Calculated properties

Formula	Space group	Case	experiment	Theory	Remark	Highest zone-center phonon frequency [cm-1]
orthorhombic zinc germanate (Zn2GeO4)	Cmmm, no. 65	with the lattice vectors of Zn2SnO4	unstrained Zn2GeO4 (R-3): highest zone-centre phonon 802 cm⁻¹ (micro-Raman)	DFT (PBEsol)	doubtful: two programs disagree under PBEsol; without LO-TO splitting	615
orthorhombic AlBN2	Pmn2_1, no. 31	-1% biaxial strain parallel to (001)	-	DFT (PBEsol)	without LO-TO splitting	1020
tetragonal Zr2Si3C5	I-4m2, no. 119	-	-	DFT (PBEsol)	without LO-TO splitting	787
orthorhombic W3Rh5	Amm2, no. 38	under 3 GPa pressure	-	PET-OMat-S (machine-learned potential)	without LO-TO splitting	251
trigonal CsInCdBr6	P312, no. 149	-	-	r2SCAN meta-GGA	without LO-TO splitting	186
trigonal Rb2InScS4	P-3m1, no. 164	-	-	DFT (PBEsol)	without LO-TO splitting	339
rhombohedral Mg3Al2O6	R3m, no. 160	-	-	DFT (PBEsol)	without LO-TO splitting	738
tetragonal europium dicarbide (EuC2)	I4/mmm, no. 139	+3% biaxial strain parallel to (001)	unstrained EuC2 (C2/c): highest zone-centre phonon 1837 cm⁻¹ (powder, Raman)	PET-OMat-S (machine-learned potential)	without LO-TO splitting	1762
Ni2AuPb	P4/mmm	-	-	DFT (PBEsol)	without LO-TO splitting	192
orthorhombic strontium scandate (SrSc2O4)	Ama2, no. 40	(010) biaxial strain, ε_∥ = +1%, ε_⊥ = 0	-	r2SCAN meta-GGA	without LO-TO splitting	731
rhombohedral Ag8SF6	R-3, no. 148	-	-	PET-MAD-S 1.6 (machine-learned potential)	without LO-TO splitting	346
cubic RhSn2	Fm-3m, no. 225	+1% biaxial strain parallel to (001)	-	rev-vdW-DF2	without LO-TO splitting	139
wurtzite aluminum nitride	-	uniaxial strain ∥ [0001]: -0.5%	AlN (F-43m): highest zone-centre phonon 646 cm⁻¹ (film, infrared spectroscopic ellipsometry)	DFT (PBEsol)	without LO-TO splitting	716
rhombohedral CrSnS2	R-3m, no. 166	-	-	r2SCAN meta-GGA	not the ground state; without LO-TO splitting	341
Cd2HgS2Te	P3m1	-	-	Stillinger-Weber (force field)	without LO-TO splitting	356
Hf2S	P63/mmc	-	-	MACE-MPA-0 (machine-learned potential)	without LO-TO splitting	277
tetragonal ordered Ga0.2Al0.8P0.4As0.6	I-4m2, no. 119	uniaxial strain ∥ [110]: +1.5%	-	DFT (PBEsol)	without LO-TO splitting	425
tetragonal GdTaSbO	P4/nmm, no. 129	-	-	SevenNet-l3i5 (machine-learned potential)	without LO-TO splitting	393
CaSnBr4	C2/m	-	-	r²SCAN+rVV10	without LO-TO splitting	216
tetragonal LaNiSiN	P4/nmm, no. 129	-	-	DFT (PBEsol)	without LO-TO splitting	745
orthorhombic HfMoGe	Pnma, no. 62	+0.5% biaxial strain parallel to (010)	-	SevenNet-0 (machine-learned potential)	without LO-TO splitting	237
Ta2WNbC2	Pm	-	-	PET-OMat-S (machine-learned potential)	without LO-TO splitting	664
trigonal GePb2Te3	P-3m1, no. 164	under 4 GPa pressure	-	CAM-B3LYP	without LO-TO splitting	157
cubic beryllium peroxide (BeO2)	Pa-3, no. 205	-1% biaxial strain parallel to (001)	-	r²SCAN+D3(BJ)-ATM	without LO-TO splitting	980